## fcc Ca [Fm-3m]
OFR2 results
shear modulus (isotropic average): 9.73 GPa
polycrystalline Young's modulus E: 25.0 GPa
Poisson coefficient ν in the isotropic approximation: 0.282
C11: 24.4 GPa
C12: 16.5 GPa
C13: 16.5 GPa
measured: shear modulus 7.38 GPa (348 K), Young's modulus 20 GPa (fcc), Poisson's ratio 0.305, C11 22.8 GPa (single crystal), C12 18.2 GPa

## niobium triselenide [P2_1/m, No. 11]
MS2 results
mean atomic volume: 22.3 Å³ per atom
measured: volume 21.24 Å³/atom (diffraction)

## B2 caesium bromide
HSE06+D3 results
remark: without LO-TO splitting
maximum zone-center phonon frequency (no LO-TO splitting): 77 cm⁻¹
measured: highest zone-centre phonon 76.39 cm⁻¹ (measured phonon dispersion)

## Bi2Fe4O9 [Pbam]
HSEsol results
calculated direct band gap: 3.50 eV
measured: Bi2Fe4O9 (Pbam): smallest direct gap 2.8 eV (film, optical)

## frankdicksonite (barium difluoride)
GGA-PBE results
mean atomic volume: 20.3 Å³ per atom
measured: volume 19.86 Å³/atom (diffraction)

## rock-salt ytterbium monoarsenide
GGA-PBE results
magnetization M: 0.00 μB/atom

## CrLiGe2O6 [P2_1/c, No. 14]
PBE+U results
formation energy per atom: -2.13 eV atom⁻¹

## SrAl2O4 [P21], on the r2SCAN structure
mTASK results
calculated direct band gap: 7.72 eV
measured: optical gap 6.5 eV (onset of fundamental absorption in VUV spectra)

## Hg3AsS4Br [P63mc]
r²SCAN+D4 results
mean atomic volume: 25.3 Å³ per atom

## chalcopyrite AGS [I-42d, No. 122]
r²SCANh results
calculated direct band gap: 2.26 eV
measured: band gap 2.7 eV (300 K, thermal gap)

## C14 Fe2Ta
GGA-PBEsol results
unit-cell edge length c: 7.734 Å
measured: a = 4.825, c = 7.875 Å (polycrystal, Guinier powder XRD)

## KSi2P3 [C2/c, No. 15]
vdW-DF-cx results
formation energy per atom: -0.37 eV atom⁻¹

## samarium orthoniobate [C2/c, No. 15]
r²SCAN0 results
remark: 4f levels left out
calculated VBM–CBM gap: 6.39 eV
measured: band gap 4.95 eV (monoclinic fergusonite, powder, UV-vis diffuse reflectance)

## Fe2Ca3Si3O12 [Ia-3d, No. 230]
r²SCAN results
shear modulus (isotropic average): 86.9 GPa
polycrystalline Young's modulus E: 220 GPa
Poisson coefficient ν in the isotropic approximation: 0.263
C11: 282 GPa
C12: 90.8 GPa
C13: 90.8 GPa
measured: shear modulus 90 GPa (andradite, garnet, single crystal, 298 K, 96 mol% andradite), C11 289 GPa (andradite, garnet, single crystal, 298 K, 96 mol% andradite), C12 92 GPa (andradite, garnet, single crystal, 298 K, 96 mol% andradite)

## magnesium chromite [Cmcm, No. 63]
vdW-DF3-opt2 results
formation energy per atom: -2.33 eV atom⁻¹
measured: MgCr2O4 (Fd-3m): formation enthalpy -1784 kJ/mol (298.15 K, assessed experimental thermochemistry)

## cubic scandium(III) oxide [Ia-3, No. 206]
B3LYP results
calculated direct band gap: 5.93 eV
measured: band gap 6.0 eV (cubic)

## W5B21 [P6_3/m, No. 176]
rVV10 results
formation energy per atom: -0.19 eV atom⁻¹

## RuIn3 [P42/mnm]
BEEF-vdW results
formation energy per atom: -0.11 eV atom⁻¹

## tetradymite-type Sb2Te2Se
PBE+D3 results
formation energy per atom: -0.19 eV atom⁻¹

## M-type hexaferrite barium ferrite
rVV10 results
Fe spin moment: 3.16 μ_B
O spin moment: 0.10 μ_B
measured: ordered moment 4.27 μB (single crystal, for Fe, 4 K, single-crystal neutron diffraction)

## CdEuGeS4 [Ama2, No. 40]
vdW-DF2 results
unit cell dimension a: 10.487 Å
cell length b: 10.485 Å
unit-cell edge length c: 6.682 Å

## Ag2KPS4 [I-42m, No. 121]
r²SCAN results
formation energy per atom: -0.59 eV atom⁻¹

## CeTl2P2S7 [P2_1/c, No. 14]
r²SCANh results
calculated VBM–CBM gap: 2.74 eV

## chalcopyrite cadmium tin diphosphide
r²SCANh results
mean atomic volume: 25.4 Å³ per atom

## antifluorite dimagnesium plumbide
r²SCAN results
mean atomic volume: 26.5 Å³ per atom
measured: volume 26.62 Å³/atom (diffraction)

## Sn2BaS5 [Pccn, No. 56]
rev-vdW-DF2 results
mean atomic volume: 25.4 Å³ per atom
measured: volume 25.21 Å³/atom (293 K, diffraction)

## rock-salt lanthanum monosulphide [Fm-3m, No. 225]
DFT-LDA results
formation energy per atom: -2.29 eV atom⁻¹
measured: formation enthalpy -464.42 kJ/mol (298 K)

## chalcostibite CuSbS2 [Pnma]
SCAN results
formation energy per atom: -0.28 eV atom⁻¹
measured: formation enthalpy -0.3288 eV/atom (powder, 298 K, EMF with a Cu+ solid electrolyte)

## Ag7AsS6 [P213]
RPBE results
formation energy per atom: -0.05 eV atom⁻¹
measured: formation enthalpy -201.9 kJ/mol, or -0.1495 eV/atom (powder, 298 K, EMF with solid electrolyte)

## orthorhombic dicobalt silicide
revTPSS results
formation energy per atom: -0.54 eV atom⁻¹
measured: formation enthalpy -123 kJ/mol (powder, 298 K, Knudsen effusion mass spectrometry)

## titanium dodecaberyllide [I4/mmm, No. 139]
HSE results
formation energy per atom: -0.15 eV atom⁻¹

## calcium tungsten oxide [I4_1/a, No. 88]
GGA-PBEsol results
remark: the highest polar mode's
frequency of the q = 0 transverse optical mode: 781 cm⁻¹